Computed values

MgNi2O3 in P-3m1, -3% biaxial strain in the (0001) plane
functional: GGA-PBEsol
maximum site-projected spin moment: 1.558 μB
strain-induced change in total energy: 17.41 meV/atom
half-trace of the in-plane stress tensor (compression negative): -10.31 GPa

SnCdN₂ in #160
functional: r2SCAN meta-GGA
density of states within about 0.2 eV of the Fermi energy: 0.124 states/eV per atom

MoWN₂ in #156
functional: MACE-MPA-0 (machine-learned potential)
isotropic shear modulus μ (Hill approximation): 51.91 GPa
E_VRH: 143.5 GPa
single-crystal elastic constant C11: 287.8 GPa
single-crystal elastic constant C12: 201.0 GPa
single-crystal elastic constant C13: 127.2 GPa
single-crystal elastic constant C33: 338.8 GPa

cubic TiSrO₃
functional: GGA-PBEsol
Poisson's ratio from the Hill-averaged bulk and shear moduli: 0.238
longitudinal sound speed in the polycrystalline material: 8.140 km s⁻¹
transverse acoustic velocity v_T in polycrystalline form: 4.773 km s⁻¹
Debye temperature Θ_D from the average sound velocity: 691.4 K
experiment: Poisson's ratio = 0.236, longitudinal speed of sound = 8.03 km/s (perovskite structure, polycrystal), transverse speed of sound = 4.778 km/s (perovskite, 298 K, Hill average of single-crystal elastic constants, ultrasonic pulse), Debye temperature = 433 K (oxygen-deficient, n-type)

Nb₃TaO₈ in #12, under uniaxial strain of +1% in the [100] direction
functional: GGA-PBE
lattice constant a: 10.04 Å
lattice parameter b: 5.819 Å
lattice parameter c: 4.933 Å
D_calc: 6.774 g/cm3
average nearest-neighbour interatomic distance: 2.031 Å
minimum first-shell distance around O: 2.020 Å

BaSrTi2O6 in Pm, +0.8% biaxial strain in the (100) plane
functional: MACE-MPA-0 (machine-learned potential)
V/N: 13.0 Å^3/atom

SnSTe in #160
functional: r2SCAN meta-GGA
formation energy per atom: 0.00 eV/atom

W₃Hf₂N₅ in #139
functional: GGA-PBEsol
V/N: 10.6 Å^3/atom

ScAlN2 in Pna21
functional: optB88-vdW
harmonic mean of the directional hole effective masses: 0.866 mₑ

Sn₂SSe in #123, keeping the Cd₂SSe lattice
functional: SevenNet-0 (machine-learned potential)
remark: without LO-TO splitting
maximum zone-center phonon frequency (no LO-TO splitting): 138 cm⁻¹

ScGe₂SbS₅, nanosheet, biaxial strain ε_∥ = +1.5%
functional: GGA-PBE
electron band mass: 1.30 mₑ

Al₂CaS₄ in #227
functional: r2SCAN meta-GGA
lowest Γ-point phonon frequency excluding acoustic modes (imaginary reported as negative): 127.5 cm⁻¹

CuAu-ordered Ga₂PAs, (001) in-plane biaxial strain of -3%
functional: SevenNet-0 (machine-learned potential)
V/N: 21.5 Å^3/atom

Nb₄CN₃ in #166, +1.5% shear deformation between [0001] and [11̄00]
functional: GGA-PBEsol
average nearest-neighbour interatomic distance: 2.175 Å
minimum first-shell distance around C: 2.171 Å
maximum distance from C to its first-shell neighbors: 2.176 Å

BiNaO₂ in #99, at 2.5 GPa
functional: GGA-PBE
relative volume variation: -9.543 %

Ge₂Sn in #156, (0001) in-plane biaxial strain of -1.5%
functional: GGA-PBE
remark: doubtful
strain-induced change in total energy: 4.437 meV/atom

InKTe₂ in #140
functional: HSE06@PBE
calculated VBM–CBM gap: 1.66 eV

Nb₅TiC₃N₃ in #8, (010) in-plane biaxial strain of -0.8%
functional: PET-MAD-S 1.6 (machine-learned potential)
V/N: 10.8 Å^3/atom

InAl₅Sb₄As₂ in #8
functional: PET-OMat-S (machine-learned potential)
remark: without LO-TO splitting
maximum zone-center phonon frequency (no LO-TO splitting): 345 cm⁻¹

hcp Ag in P63/mmc
functional: SCAN
V/N: 17.1 Å^3/atom
experiment: volume = 17.81 Å³/atom (diffraction)

NdFeO3 in Pnma
functional: PBE+U
lattice constant a: 5.671 Å
lattice parameter b: 7.840 Å
lattice parameter c: 5.487 Å
experiment: a = 5.578, b = 7.764, c = 5.455 Å (295 K, powder XRD, on the paper's own axes)

ZnMgO₂ in #166, +2.4% shear deformation between [112̄0] and [11̄00]
functional: GGA-PBEsol
harmonic mean of the directional hole effective masses: 1.222 mₑ

TaVSe5 in Pm
functional: GGA-PBE
lattice constant a: 4.957 Å
lattice parameter b: 4.710 Å
lattice parameter c: 8.163 Å
D_calc: 5.521 g/cm3
average nearest-neighbour interatomic distance: 2.465 Å
lattice parameter β (conventional cell): 98.58 deg

rock-salt HfC
functional: GGA-PBE
remark: without LO-TO splitting
maximum zone-center phonon frequency (no LO-TO splitting): 434 cm⁻¹